DFT results

## BaCaGa(101) surface (space group P4/nmm), 4.3-Å-thick slab
PBEsol results
surface energy: 0.53 J/m2

## Ta4Pt5Ge5 (space group P1), Bi substituting for Ge (9-fold site), 1 in 10
optB86b-vdW results
remark: doubtful: it includes the strain energy of another functional's geometry
substitution energy: 1.87 eV

## PdNi2 (space group P-3m1), (10-10) surface, 4.5 Å film
PBEsol results
magnetic moment: 0.58 μB/atom

## BaMg₂Sb₂ (space group C2/c), neutral interstitial Sb (Sbᵢ), cell size N_atoms = 40
r2SCAN results
largest shift of a host atom: 1.154 Å

## tetragonal GeS₂ (space group I-42d)
PBEsol results
elastic constant C44: 25.19 GPa
Poisson's ratio (Hill average): 0.232
longitudinal speed of sound in a polycrystal: 3.502 km/s
transverse speed of sound in a polycrystal: 2.069 km/s
elastic Debye temperature: 238.6 K
observed: GeS2 (amorphous): Debye temperature 170 K (low-temperature limit)

## Rb₄Hg₂O (space group C2/m)
r2SCAN+D3(BJ)-ATM results
formation energy: -0.58 eV/atom

## Hg5S2Te3 (space group F222), Bi substituting for Te (site 1 of 2), 1 in 9
PET-OMAD-S+D3(BJ) (machine-learned potential) results
substitution energy: 0.98 eV

## Ra₂PbTeO₆(110) surface (space group Fm-3m), 9.2-Å-thick slab
HISS results
computed smallest direct gap: 2.278 eV

## Cd₂B₂O₅ (space group P-1)
r2SCAN results
lattice constant a: 3.450 Å
lattice constant b: 6.372 Å
lattice constant c: 9.967 Å
observed: a = 3.449, b = 6.36, c = 9.95 Å (X-ray structure determination, on the paper's own axes)

## Ti₂Cu₃Al (space group P6₃/mmc)
HSE06 results
computed band gap: 0.00 eV

## YAu₂Si₂ (space group I4/mmm), Sb at the Si position (Sb_Si), on 1 of 10 sublattice sites
rMS-RPBEl results
density of states within about 0.4 eV of the Fermi level: 0.228 states/eV per atom

## MgSiO3 post-perovskite (space group Cmcm), Ir substituting for Mg, 1 in 6
PBEsol+SOC results
net spin moment of the cell: 0.989 μB
largest spin moment on one atom: 0.701 μB
largest orbital moment on one atom, in size: 0.378 μB

## Ni₈P (space group I4/mmm)
HSE12s results
computed band gap: 0.00 eV

## In₂Al₃GaP₄As₂ (space group C2)
r2SCAN+SOC results
volume: 22.9 Å³/atom

## CoPt₂Cu (space group R-3m)
r2SCAN results
formation energy: -0.12 eV/atom

## Ta₂CN (space group P-3m1), neutral Ta vacancy (V_Ta) (next to 3 C and 3 N), 32-atom supercell, referenced to the pure elements
optB88-vdW results
remark: doubtful: it includes the strain energy of another functional's geometry
formation energy: 3.04 eV